We ran r2SCAN on EuSe2 (Immm) and found that its magnetization M is 2.0 Bohr magnetons per atom. Experiment gives EuSe2 (tetragonal, I4/mcm) a saturation moment per atom of 2.333 μB (single crystal, in a saturating field, 2 K, isothermal magnetisation).
When rhombohedral ZnFe₃ (R-3m) (FM ordering) is calculated with PBEsol, the volume is 11 Å³ per atom.
When orthorhombic HgAg₂GeSe₂Te₂ (Fmm2) is calculated with PET-OMAD-S (machine-learned potential), the volume is 29 Å³ per atom.
We ran r2SCAN on Ag2Cu2O3 (I41/amd) and found that its calculated band gap is 0.0 eV. Measurements on Ag2Cu2O3 (I41/amd) find an optical gap of 2.2 eV (direct, RF magnetron sputtered film).
We ran DD-r2SCANH on orthorhombic OF₂ (Pnma) and found that its calculated band gap is 10.1 eV.
We ran r2SCAN+rVV10 on orthorhombic Cu₂Se₃ (Cmcm) and found that its calculated density is 5.662 g cm⁻³, its average nearest-neighbor distance is 2.388 Å, its unit-cell edge length a is 6.298 Å, its lattice parameter b is 12.83 Å, its c lattice constant is 5.284 Å and its mean Cu-site bond distance (CN = 4) is 2.451 Å.
We ran LDA on orthorhombic IrTaO₄ (Pmn2₁) and found that its calculated band gap is 0.0 eV.
When Au2In3Sb2 (Fmm2) (at 6 GPa) is calculated with PBEsol, the volume is 21 Å³ per atom.
We ran MS-B86bl on rhombohedral Au₄B (R-3m) (biaxial ε_∥ = -2.4%, (0001) plane) and found that its DOS near E_F (about ±0.2 eV) is 0.354 states/eV per atom.
We ran r2SCAN on a sheet of Pb2SSe (remark: doubtful) and found that its CBM effective mass is 0.16 mₑ.
We ran r2SCAN on Ba2ZnO3 (Immm) (+1% uniaxial strain along [100]) and found that its calculated band gap is 1.2 eV.
We ran PBEsol on SrNi2Ga2 (I4/mmm) (on the lattice of SrNi2Si2) and found that its DOS near E_F (about ±0.2 eV) is 0.711 states/eV per atom.
When orthorhombic GeAsSe (Pnna) (biaxial ε_∥ = +2.25%, (001) plane) is calculated with CAM-B3LYP, the calculated direct gap E_g,dir is 4.944 eV.
We ran PBEsol on zircon-type VScO₄ (+3% biaxial strain parallel to (110), zero out-of-plane strain) and found that its calculated band gap is 2.5 eV. As measured, unstrained VScO4 (I41/amd) has an optical gap of 3.49 eV (77 K, lowest band of the luminescence excitation spectrum).
We ran vdW-DF-cx on Mn4Fe2InGa (Pmmm) (on the lattice of Mn4Fe2AlGa) and found that its DOS near E_F (about ±0.2 eV) is 0.817 states/eV per atom, its DOS spin polarization near E_F is 3.80 % and its largest atomic spin magnetic moment is 2.054 μ_B.
When trigonal ZrCaTeO₆ (P312) is calculated with r2SCAN, the bulk modulus B is 104 GPa.